First-principles data

formula & space group & case & method & remark & result & observed \\
\hline
HfMo5Ga2 & P-4m2 & on the lattice of HfCr5Ga2 & DFT-HSE06 & doubtful & DOS near EF (about ±0.2 eV) 0.381 states/eV per atom & - \\
Mo3Cu & Cmmm & - & r2SCAN+rVV10 & - & DOS near EF (about ±0.2 eV) 0.566 states/eV per atom; average electron speed at the Fermi level 6.276 10⁵ m/s; direction-averaged ωp 6.816 eV; directionally averaged resistivity–mean free path product 7.814 10⁻¹⁶ Ω m² & - \\
TaSi3C4 & R3m, #160 & - & rev-vdW-DF2 & - & DOS near EF (about ±0.2 eV) 0.331 states/eV per atom & - \\
SnGe5 & Imm2 & - & DFT-r2SCAN & - & DOS near EF (about ±0.2 eV) 0.009 states/eV per atom & - \\
CaNi3Al2 & P6/mmm, #191 & - & DFT (LDA) & doubtful & DOS near EF (about ±0.2 eV) 0.382 states/eV per atom & - \\
HfNbMn2 & P4/mmm, #123 & - & BEEF-vdW & - & DOS near EF (about ±0.2 eV) 0.758 states/eV per atom; average electron speed at the Fermi level 3.748 10⁵ m/s; spin polarization ratio near the Fermi energy -30.86 %; GH 81.18 GPa; Young's modulus E in the Hill approximation 212.8 GPa; elastic constant C11 358.9 GPa & - \\
MnRuP4 & P2/m & - & DFT-HSE06 & - & DOS near EF (about ±0.2 eV) 0.038 states/eV per atom; spin polarization ratio near the Fermi energy -99.75 %; maximum site-projected spin moment 1.130 μ_B & - \\
Zr2Nb2Pd & I4/mmm, #139 & - & SCAN & - & DOS near EF (about ±0.2 eV) 0.881 states/eV per atom & - \\
Ga3PSb2 & P3m1, #156 & same cell size and shape as Ga3PAs2 & DFT-PBEsol & - & DOS near EF (about ±0.2 eV) 0.048 states/eV per atom & - \\
CaMn2P2 & P-3m1, #164 & -0.75% strain applied along the [0001] axis & TPSS & - & DOS near EF (about ±0.2 eV) 0.607 states/eV per atom; spin polarization ratio near the Fermi energy 16.56 %; maximum site-projected spin moment 2.132 μ_B & unstrained CaMn2P2 (P-3m1): ordered moment = 4.2 μB (single crystal, for Mn, 6 K, single-crystal neutron diffraction) \\
In4AlPSb4 & R3m, #160 & - & LAK & - & DOS near EF (about ±0.2 eV) 0.034 states/eV per atom & - \\
Ni2AlSi & Fm-3m, #225 & same cell size and shape as Ru2AlSi & r2SCAN+rVV10 & - & DOS near EF (about ±0.2 eV) 0.320 states/eV per atom; average electron speed at the Fermi level 7.728 10⁵ m/s; maximum site-projected spin moment 0.000 μ_B & - \\
UNBr & P4/nmm & - & DFT-PBEsol & doubtful & DOS near EF (about ±0.2 eV) 1.414 states/eV per atom; spin polarization ratio near the Fermi energy 99.60 %; maximum site-projected spin moment 1.520 μ_B & - \\
ZnPd5Al4 & P4/mmm & on the lattice of MgPd5Al4 & DFT-HSE06 & - & DOS near EF (about ±0.2 eV) 0.276 states/eV per atom & - \\
SrNiSi & P4/nmm, #129 & under biaxial strain of -1% in the (001) plane & DFT-HSE06 & - & DOS near EF (about ±0.2 eV) 0.482 states/eV per atom; strain energy 1.144 meV/atom; mean biaxial stress (tension positive) -0.942 GPa & - \\
LaPd2Au4 & I4/mmm, #139 & same cell size and shape as SrPd2Au4 & DFT-PBEsol & - & DOS near EF (about ±0.2 eV) 0.391 states/eV per atom & - \\